{"formula": "Cs2RbGaF6", "sg": "Fm-3m", "xc": "PBE", "ρ [g/cc]": 4.348, "average nearest-neighbor distance [Å]": 2.305, "lattice parameter a [Å]": 9.350, "average distance from the Rb site to its 6 nearest neighbors [Å]": 2.722, "experiment": "a = 9.129 Å (cubic Fm-3m)"}
{"formula": "Co3Sn3Si", "sg": "Cm", "xc": "r2SCAN", "ρ [g/cc]": 8.011, "average nearest-neighbor distance [Å]": 2.397, "lattice parameter a [Å]": 12.18, "b-axis lattice constant [Å]": 3.798, "c [Å]": 5.385, "conventional unit-cell parameter β [°]": 111.0}
{"formula": "AlPO4", "sg": "I-4", "xc": "r2SCAN", "ρ [g/cc]": 2.186, "average nearest-neighbor distance [Å]": 1.559, "lattice parameter a [Å]": 5.008, "c [Å]": 7.386, "shortest distance between aluminum and a neighbouring atom [Å]": 1.736, "experiment": "a = 4.85, c = 6.6 Å (diffraction); AlPO4 (phase not stated): density 2566 kg/m³ (298 K)"}
{"formula": "Hf2WSiO8", "sg": "R3m", "xc": "r2SCAN", "ρ [g/cc]": 3.790, "average nearest-neighbor distance [Å]": 1.777, "lattice parameter a [Å]": 5.899, "c [Å]": 30.39, "average distance from the Hf site to its 4 nearest neighbors [Å]": 1.938}